When cubic MgHf3N4 in Pm-3m is calculated with PBEsol, the mean atomic volume is 11.1 A^3/atom.
We ran phonons alone in r2SCAN, at 300 K on hexagonal LaAg2Zn3 in P6/mmm and found that its electronic mean free path ℓ at T = 300 K calculated with r²SCAN is 6.0 nm.
We ran r2SCAN+rVV10 on monoclinic Bi3SbTe2 in C2/c and found that its density is 8.52 g/cc, its energy relative to competing phases is 105 meV per atom, its cohesive energy (E_coh) is 2.63 eV per atom and its electronic density of states at the Fermi level N(E_F) is 0.65 per eV per atom.
When orthorhombic Ti3Sn7O20 in Amm2 is calculated with r2SCAN, the E_f is -2.29 eV per atom.
When Ca5CuPb3 in P63/mcm is calculated with PBEsol, the magnetic moment per atom is 0.00 μB/atom.
We ran AMSET without the carriers' screening of phonons (r2SCAN's bands fitted to HSE06's, with spin-orbit coupling) on zinc-blende MgTe and found that its AMSET-calculated hole mobility μ_h at 600 K is 8 cm2/V·s, its (S²σ)_max for hole doping (AMSET, T = 600 K) is 8.4 μW/(cm K²), its thermoelectric power from AMSET for 10¹⁹ holes/cm³ at 600 K is 440 μV K⁻¹, its peak p-type ZT at 600 K with an assumed lattice thermal conductivity is 0.36, its μ_h (AMSET, 600 K, second-best axis) is 8 cm2/V·s and its polar optical phonon scattering rate of holes in the pure crystal at 600 K is 193.8 per ps.
We ran r2SCAN on rhombohedral Tm5Ti3N8 in R-3m (remark: 4f levels left out) and found that its computed bandgap energy is 0.00 eV.
When ZrGe in Pnma is calculated with isotropic Eliashberg theory in r2SCAN, the superconducting transition temperature from isotropic Eliashberg theory is 0.0 K.
We ran r2SCAN+rVV10 on tetragonal Y2PbTe in I4_1/amd and found that its modulus of rigidity is 36 GPa and its Young's modulus E is 91 GPa.
We ran r2SCAN on hexagonal Pd2InTe in P-6m2 and found that its density is 9.13 g/cc, its energy relative to competing phases is 31 meV per atom, its cohesive energy (E_coh) is 3.68 eV per atom and its electronic density of states at the Fermi level N(E_F) is 0.50 per eV per atom.
When the (010) surface of Hg2CdSe2S in Cmc21 is calculated with r2SCAN+rVV10, the surface energy γ is 0.34 J/m2.
Experiment gives NiO (Fm-3m) an ionisation energy of 5.4 eV. When the (100) surface of cubic NiO in Fm-3m is calculated with r2SCAN+rVV10, the ionization potential is 4.79 eV.
We ran r2SCAN+rVV10 on CaNb3O6 in Immm and found that its max. atomic moment is 0.17 Bohr magnetons, its magnetic polarization J is 0.00 T and its FM stabilisation energy against the most favourable competing order is -10 meV per magnetic atom.
We ran r2SCAN on tetragonal BaInGeF in P4/nmm (remark: without scattering by electrons; metallic, and in good metals electrons carry most of the heat; the lattice part leaves out scattering by electrons, so may be too high) and found that its r2SCAN-BTE κ_l ∥ a at 300 K is 3.46 W m⁻¹ K⁻¹, its phonon thermal conductivity along b at 300 K from r²SCAN Boltzmann transport calculations is 3.46 W m⁻¹ K⁻¹, its c-axis lattice thermal conductivity at 300 K from the Boltzmann transport equation with r2SCAN is 1.70 W m⁻¹ K⁻¹, its isotope-pure κ_ph at T = 300 K, averaged over directions (BTE, r2SCAN) is 2.89 W m⁻¹ K⁻¹ and its phonon thermal conductivity κ_ph in the direction where it is highest, from the Boltzmann equation with r2SCAN at 300 K is 3.46 W m⁻¹ K⁻¹.
We ran perturbation theory (r2SCAN) on monoclinic Tl2HfTe3 in P2_1/m and found that its AMSET input high-frequency relative permittivity is 13.0.
We ran the bands' velocities (r2SCAN, with PBEsol's spin-orbit correction) on tetragonal HfCuSiAs in P4/nmm and found that its unscreened free-carrier plasma energy (r2SCAN meta-GGA, any SOC correction included) is 3.47 eV.
When Ca4MgZn(AsO4)4·4H2O in P-1 is calculated with HSE06, the κ_lat (a axis, 300 K, HSE06 BTE) is 2.73 W m⁻¹ K⁻¹, the lattice thermal conductivity κ_b at 300 K from HSE06 BTE calculations is 2.52 W m⁻¹ K⁻¹, the HSE06 κ_ph(300 K) along the crystallographic c axis from the Peierls–Boltzmann equation is 1.99 W m⁻¹ K⁻¹, the κ-weighted median phonon MFP (HSE06, BTE, 300 K) is 13.3 nm, the direction-averaged LTC in the isotopically pure limit at 300 K (phonon BTE at the HSE06 level) is 2.48 W m⁻¹ K⁻¹ and the four-phonon scattering fraction for heat-carrying phonons at 300 K (BTE, HSE06) is 14.0 %.
When trigonal Li2ZrN2 in P-3m1 is calculated with r2SCAN, the high-frequency dielectric constant is 6.81, the lowest zone-centre optical mode frequency is 199 cm^-1, the highest phonon frequency at Γ with the non-analytical term correction is 693 cm^-1 and the mean wavenumber of the polar vibrational modes is 220 cm^-1.
We ran strained cells' stresses (r2SCAN+rVV10) on BiTaO4 in Pnna (temperature: 600, bands: hse06, carriers: electrons, doping: 19) and found that its longitudinal elastic constant supplied to AMSET is 174 GPa.
When monoclinic Sr3Pt3Si in C2/m is calculated with r2SCAN, for the best-conducting or the mean polarisation (remark: above a zero of ε1 at 0.36 eV that is too damped to count), the lowest plasmon energy for the electric field along the most conductive direction or averaged over directions is 11.73 eV.
We ran Boltzmann transport with scattering in proportion to the density of states (r2SCAN's bands fitted to HSE06's, with spin-orbit coupling) on CdAlSbTe in R3m (temperature: 600, bands: hse06, doping: 20) and found that its n-type Seebeck coefficient S (n = 10²⁰ cm⁻³, T = 600 K, scattering rate ∝ DOS) is 33 μV K⁻¹ and its thermopower at p = 10²⁰ cm⁻³ and T = 600 K with a scattering rate proportional to the density of states is 76 μV K⁻¹.
We ran Eliashberg theory (on r2SCAN's linear response, with PBEsol's spin-orbit correction) on Hf2CSb in P63/mmc and found that its linear specific heat coefficient γ_el (r2SCAN, incl. any SOC correction) is 6.32 mJ/(mol K²), its r2SCAN superconducting critical temperature from the anisotropic Eliashberg equations with any spin–orbit coupling (SOC) correction applied is 1.5 K, its electron-phonon coupling constant λ is 0.54, its isotropic Eliashberg T_c (r2SCAN, SOC-corrected where applicable) is 1.5 K, its clean-limit λ_L (r2SCAN, SOC-corrected where applicable) is 49 nm and its coherence length ξ of the defect-free superconductor from r2SCAN, with any correction for spin-orbit interaction is 366 nm.
When Ba2YInTe5 (Cmc21) is measured, the volume is 35.49 Å³/atom (153 K, diffraction). We ran HSE06 on orthorhombic Ba2YInTe5 in Cmc2_1 and found that its mean atomic volume is 36.9 A^3/atom.
We ran r2SCAN on the (221) surface of cubic Nb6AlSb in Pm-3 and found that its surface energy γ is 2.03 J/m2.
When trigonal TlTiSbO6 in P312 is calculated with G0W0 from r2SCAN (with r2SCAN's spin-orbit coupling added), the computed difference between the direct and fundamental band gaps (G0W0+SOC) is 0.19 eV.
We ran r2SCAN+rVV10 on orthorhombic RbHSeO4 in P2_12_12_1 and found that its magnetic moment per atom is 0.00 μB/atom.
We ran r2SCAN+rVV10 on AlSbCl8 in Cmcm and found that its density is 2.62 g/cc, its energy relative to competing phases is 33 meV per atom and its cohesive energy (E_coh) is 2.96 eV per atom.
When monoclinic Ni2Ge3O8 in C2/m (temperature: 300) is calculated with Boltzmann equation in the hybrid HSE06, the average fractional linewidth Γ/ω at T = 300 K from the HSE06 phonon BTE is 1.45 % and the proportion of lattice thermal conductivity due to interband phonon tunnelling at 300 K (Boltzmann transport, HSE06) is 2.32 %.
When the (110) surface of foordite (SnNb2O6) is calculated with r2SCAN, the surface energy γ is 0.69 J/m2.
When Ba2BiSb2 in Immm is calculated with r2SCAN+rVV10, the E_f is -1.02 eV per atom.
We ran r2SCAN+rVV10 on rhombohedral Sn3Se4 in R-3m and found that its mean atomic volume is 26.4 A^3/atom.
In the lab, HfB (phase not stated) shows a formation enthalpy of -47 kcal/mol (298 K). We ran r2SCAN on HfB in Cmcm and found that its E_f is -0.78 eV per atom.